Calculated properties

According to BEEF-vdW, NaMg2AlS4 (I-42m) has a theoretical largest spacing between adjacent energy levels near the Fermi level of 3.566 eV and a theoretical ε(lowest unoccupied) − ε(highest occupied) of 3.566 eV.
At the HSE06 hybrid DFT level, neutral B_{P} in B₄P₂AsSb (Pmm2) (supercell size: 32 atoms) shows a theoretical largest spacing between adjacent energy levels near the Fermi level of 0.875 eV and a theoretical ε(lowest unoccupied) − ε(highest occupied) of 0.000 eV.
At the HSE06 hybrid DFT level, Fe_{Mn} in thortveitite-type manganese pyrophosphate (1-in-8 replacement) (remark: not the ground state) shows a theoretical largest spacing between adjacent energy levels near the Fermi level of 4.088 eV, a theoretical ε(lowest unoccupied) − ε(highest occupied) of 4.088 eV, a total magnetic moment per cell of 39 Bohr magnetons and a highest spin moment of any atom of 4.449 Bohr magnetons.
At the HSE06 hybrid DFT level, Lu_{La} (site 3 of 3) in La₄Cu₄O₄SSe₃ (P4mm) (1-in-8 replacement) shows a theoretical largest spacing between adjacent energy levels near the Fermi level of 2.727 eV and a theoretical ε(lowest unoccupied) − ε(highest occupied) of 2.727 eV.
According to DFT (PBEsol), P substituting for O (next to 2 Al and 2 Mg) in MgAl2O4 (Cmcm) (1 in 40) (remark: doubtful) has a theoretical largest spacing between adjacent energy levels near the Fermi level of 1.832 eV.
At the HSE06 hybrid DFT level, a neutral Pb-on-Sn antisite in PbSnSeTe (P2/m) (32-atom cell) (remark: doubtful: the cells may differ in a second way, such as a distortion that only some of them made, so their differences needn't come from the stated change) shows a theoretical largest spacing between adjacent energy levels near the Fermi level of 0.327 eV and a theoretical ε(lowest unoccupied) − ε(highest occupied) of 0.327 eV.
According to DSH, Y₆UO₁₂ (R3̄) has a theoretical largest spacing between adjacent energy levels near the Fermi level of 5.279 eV and a theoretical ε(lowest unoccupied) − ε(highest occupied) of 5.279 eV.
At the HSE06 hybrid DFT level, Li substituting for Si in tetragonal SiS2 (I-42d) (1 in 8) (remark: doubtful) shows a theoretical largest spacing between adjacent energy levels near the Fermi level of 1.727 eV.
According to HSE06+SOC, Ti_{Ga} in wurtzite gallium phosphide (P6₃mc) (1-in-18 replacement) (remark: doubtful: the k-mesh, or the interpolation on it, may be too coarse) has a theoretical largest spacing between adjacent energy levels near the Fermi level of 1.580 eV and a theoretical ε(lowest unoccupied) − ε(highest occupied) of 1.580 eV. Experimentally, GaP (P63mc) has a band gap of 2.19 eV (nanostructure, film, 10 K, photoluminescence excitation).
At the CAM-B3LYP level, C substituting for O in Zn2SiO4 (I-42d) (1 in 16) (remark: doubtful) shows a theoretical largest spacing between adjacent energy levels near the Fermi level of 5.843 eV. In the lab, undoped Zn2SiO4 (willemite, R-3) shows a band gap of 5.4 eV.
At the DD-r2SCANH level, O_{B} (7-fold site) in α-boron (R3̄m) (1-in-48 replacement) shows a theoretical largest spacing between adjacent energy levels near the Fermi level of 0.813 eV, a theoretical ε(lowest unoccupied) − ε(highest occupied) of 0.813 eV, a total magnetic moment per cell of 0.996 Bohr magnetons and a highest spin moment of any atom of 0.217 Bohr magnetons. As measured, undoped B (phase not stated) has a band gap of 1.6 eV.
At the r2SCAN+D3(BJ) level, Zn substituting for B (site 2 of 2) in BS2 (P21/c) (1 in 8) shows a theoretical largest spacing between adjacent energy levels near the Fermi level of 2.208 eV and a theoretical ε(lowest unoccupied) − ε(highest occupied) of 0.168 eV.
According to GW (G0W0@r2SCAN), neutral Vac_{F} (site 1 of 3) in Mg₂AgF₅ (Cmcm) (supercell size: 48 atoms) (remark: doubtful) has a theoretical largest spacing between adjacent energy levels near the Fermi level of 2.637 eV.
At the HSE06 hybrid DFT level, Sb_{In} in zinc-blende indium arsenide (F4̄3m) (1-in-16 replacement) shows a theoretical largest spacing between adjacent energy levels near the Fermi level of 0.356 eV and a theoretical ε(lowest unoccupied) − ε(highest occupied) of 0.356 eV. Experimentally, undoped InAs (sphalerite, F-43m) has a band gap of 0.36 eV (at Γ).
According to r2SCAN+SOC, Rb substituting for Cs in CsF2 (I4/mmm) (1 in 18) has a theoretical largest spacing between adjacent energy levels near the Fermi level of 2.241 eV and a theoretical ε(lowest unoccupied) − ε(highest occupied) of 2.241 eV.
According to HSE06 hybrid DFT, Cs substituting for K in KAuBr6 (P-1) (1 in 4) (remark: doubtful: it relaxed to a cell whose proportions differ from the given one's by over 8%) has a theoretical largest spacing between adjacent energy levels near the Fermi level of 2.478 eV and a theoretical ε(lowest unoccupied) − ε(highest occupied) of 2.478 eV.
According to HSE06 hybrid DFT, neutral Cuᵢ in magnesium oxalate (P2₁/c) (supercell size: 28 atoms) (remark: doubtful) has a theoretical largest spacing between adjacent energy levels near the Fermi level of 2.558 eV.
At the r2SCAN0 level, MgCuInTe₃ (Cm) shows a theoretical largest spacing between adjacent energy levels near the Fermi level of 2.347 eV and a theoretical ε(lowest unoccupied) − ε(highest occupied) of 2.347 eV.
At the r2SCAN meta-GGA level, a neutral H interstitial in BaMgAsH (P4/nmm) (32-atom cell) shows a theoretical largest spacing between adjacent energy levels near the Fermi level of 0.476 eV and a theoretical ε(lowest unoccupied) − ε(highest occupied) of 0.474 eV.
At the rVV10 level, W₂Mo₃S₆Se₄ (Cm) shows a theoretical largest spacing between adjacent energy levels near the Fermi level of 0.857 eV and a theoretical ε(lowest unoccupied) − ε(highest occupied) of 0.857 eV.
According to r2SCAN meta-GGA, PtZnC4N4 (P42/mcm) has a theoretical largest spacing between adjacent energy levels near the Fermi level of 4.418 eV and a theoretical ε(lowest unoccupied) − ε(highest occupied) of 4.418 eV.
According to DD-PBE0, Zn₂HfO₄ (Imma) has a theoretical largest spacing between adjacent energy levels near the Fermi level of 4.345 eV and a theoretical ε(lowest unoccupied) − ε(highest occupied) of 4.345 eV.
At the HSE06 hybrid DFT level, Ge substituting for P (site 2 of 4) in InAl7P4As4 (Pm) (1 in 16) shows a theoretical largest spacing between adjacent energy levels near the Fermi level of 2.095 eV and a theoretical ε(lowest unoccupied) − ε(highest occupied) of 0.000 eV.
At the HSE06 hybrid DFT level, Si6Ge5Sn (Pm) shows a theoretical largest spacing between adjacent energy levels near the Fermi level of 0.923 eV and a theoretical ε(lowest unoccupied) − ε(highest occupied) of 0.923 eV.